Simulation summary

- Au2SO4 (Fddd): r2SCAN+D4 heat of formation -0.70 eV per atom
- orthorhombic Ba<sub>4</sub>Ni<sub>6</sub>MoO<sub>16</sub> (Fmm2): PBE+U volume per atom 18.5 Å³/atom
- hexagonal Ge<sub>3</sub>Si<sub>3</sub>N<sub>8</sub> (P-6), -2% biaxial strain in the (0001) plane: PBEsol (remark: doubtful) hole effective mass (harmonic mean over directions) 1.278 m_e, elastic strain energy 13.67 meV/atom
- rhombohedral Ru<sub>4</sub>CSi<sub>3</sub> (R3): HSE06@PBE (remark: doubtful: the step to a band edge, which was taken from another method's bands, may not hold here) calculated energy gap 0.39 eV
- rhombohedral Nb<sub>4</sub>MoN<sub>5</sub> (R-3m), at 20 GPa: PW91 calculated energy gap 0.00 eV
- hexagonal Ta<sub>5</sub>MoN<sub>6</sub> (P-6m2), +2.4% biaxial strain in the (0001) plane: WC density of electronic states g(E) within roughly 0.4 eV on either side of the Fermi level 0.169 states/eV per atom
- trigonal LaLuY<sub>2</sub>O<sub>6</sub> (P3m1): PBE mass density 6.877 g/cc, average nearest-neighbor distance 2.305 Å, a-axis length 3.718 Å, lattice parameter c 11.86 Å, mean bond length between the Lu site and its 4 nearest neighbours 2.222 Å
- Ga3AlP3As (Cm): GW (G0W0@PBE) (remark: doubtful: the k-points may have missed a band edge, or a crossing of bands) calculated energy gap 2.10 eV
- trigonal Zn<sub>6</sub>S<sub>2</sub>Se<sub>3</sub>Te (P3m1): PBEsol volume per atom 22.2 Å³/atom
- SnPtS4 (P3m1), -0.8% biaxial strain in the (0001) plane: PBE+D3(BJ) calculated direct gap E<sub>g</sub>,dir 1.504 eV
- tetragonal NbV<sub>4</sub>Si<sub>3</sub> (I4/mcm), +2.4% biaxial strain in the (001) plane: PET-OMAD-S (machine-learned potential) elastic strain energy 18.97 meV/atom, average in-plane normal stress (+ tensile, − compressive) 9.082 GPa
- orthorhombic CdZnSSe (Pmm2), +2% biaxial strain in the (010) plane: PBE elastic strain energy 5.462 meV/atom, average in-plane normal stress (+ tensile, − compressive) 1.896 GPa
- B1 PbSe: PBEsol Voigt–Reuss–Hill shear modulus 30.53 GPa, isotropic Young's modulus in the Voigt–Reuss–Hill (VRH) scheme 77.12 GPa, C<sub>11</sub> 139.7 GPa, C<sub>12</sub> 11.45 GPa, C<sub>44</sub> 17.63 GPa, isotropic Poisson ratio (VRH) 0.263 [experiment: shear modulus = 25.4 GPa, Young's modulus = 66.9 GPa (clausthalite), C11 = 123.7 GPa (rock salt, 298 K), C12 = 19.8 GPa (rock salt, 195.8 K), C44 = 15.9 GPa (rock salt, 298 K), Poisson's ratio = 0.291 (isotropic average of measured elastic constants)]
- 4H-Au, +1.5% uniaxial strain along [0001]: PW91 (remark: doubtful: the k-mesh, or the interpolation on it, may be too coarse) density of electronic states g(E) within roughly 0.2 eV on either side of the Fermi level 0.292 states/eV per atom
- orthorhombic ZrNbP (Pnma), +2.4% biaxial strain in the (001) plane: PET-MAD-S 1.6 (machine-learned potential) volume per atom 17.7 Å³/atom [experiment: unstrained ZrNbP (Pnma): volume = 17.08 Å³/atom (diffraction)]
- hexagonal TaTiN<sub>2</sub> (P-6): LDA density of electronic states g(E) within roughly 0.4 eV on either side of the Fermi level 0.356 states/eV per atom